Q: What does DFT-PBEsol give for tetragonal SiS2 [I-42d] (-4.5% uniaxial strain along [100], other dimensions held) (remark: without LO-TO splitting)?
A: The top optical phonon is 552 cm⁻¹.
Experiment gives unstrained SiS2 (bulk chain structure of edge-sharing tetrahedra, Ibam) a highest zone-centre phonon of 630 cm⁻¹ (Raman).

Task: estimate the DFT-r2SCAN result for zincblende SiGe.
Answer: theoretical smallest direct gap 2.131 eV

Task: estimate the DFT-PBEsol result for beta-Si3N4 [P63/m] (-2.25% biaxial strain in the (10-10) plane, other dimensions held) (remark: doubtful).
Answer: mean electron mass 0.66 electron masses
In experiments on Si3N4 (amorphous), the electron mass is 0.5 m_e (film, approximate value).

Q: What does LAK give for tetragonal SnPb₄Se₅ [I4/mmm] (biaxial ε∥ = -2%, (001) plane)?
A: The volume is 29.9 Å³ per atom.

Task: estimate the PET-OMat-S+D3(BJ) (machine-learned potential) result for rocksalt sodium fluoride [Fm3̄m] (biaxial ε∥ = +2%, (111) plane).
Answer: energy relative to the unstrained cell 2.612 meV/atom and mean in-plane stress, positive in tension 1.686 GPa

Q: What does DFT-PBE give for NiSb2 [Pnnm] (+1.2% biaxial strain in the (001) plane)?
A: The volume is 21.9 Å³ per atom.
Measurements on unstrained NiSb2 (Pnnm) find a volume of 19.00 Å³/atom (diffraction).

Q: What does PET-OMat-S (machine-learned potential) give for orthorhombic Ru₃W [Pmmm]?
A: The bulk modulus is 287 GPa.

Task: estimate the PET-OMat-S (machine-learned potential) result for cubic lanthanum platinum bismuthide [F4̄3m] (lattice fixed to that of LuPtBi).
Answer: lowest optical phonon at the zone centre (negative if imaginary) 119.2 cm⁻¹

Task: estimate the SCAN result for B2 nickel monosilicide.
Answer: density of states within about 0.2 eV of the Fermi level 0.243 states/eV per atom and mean Fermi velocity 7.283 10⁵ m/s

Q: What does DFT-PBEsol give for rhombohedral BiCsF₄ [R3̄m] (under 6 GPa)?
A: The volume is 17.7 Å³ per atom.

Q: What does TPSS give for hexagonal Co₆TiGe₆ [P6/mmm] ((112̄0) biaxial strain, ε∥ = +2%, ε⊥ = 0)?
A: The density of states within about 0.4 eV of the Fermi level is 0.790 states/eV per atom.

Q: What does DFT-r2SCAN give for hexagonal Mn₃W₂Si [P6₃/mmc] (ISPIN = 1)?
A: The density of states within about 0.4 eV of the Fermi level is 1.471 states/eV per atom.

Task: estimate the DFT-PBEsol result for orthorhombic PbCsClI₂ [Pmmm].
Answer: hole mass (harmonic mean over directions) 0.439 m_e, shear modulus (Hill average) 6.02 GPa, Young's modulus (Hill average) 16.24 GPa, Poisson's ratio (Hill average) 0.350 and longitudinal speed of sound in a polycrystal 2.293 km/s

Task: estimate the GFN1-xTB (tight binding) result for a freestanding sheet of Mo₂S₃Se.
Answer: mean electron mass 0.55 electron masses

Q: What does MS2 give for purple plague (gold dialuminide) (under 4 GPa)?
A: The density of states within about 0.2 eV of the Fermi level is 0.291 states/eV per atom and the mean Fermi velocity is 11.19 10⁵ m/s.

Q: What does optB86b-vdW+U give for CdSnS2 [R3m] (remark: doubtful)?
A: The mean electron mass is 0.62 electron masses.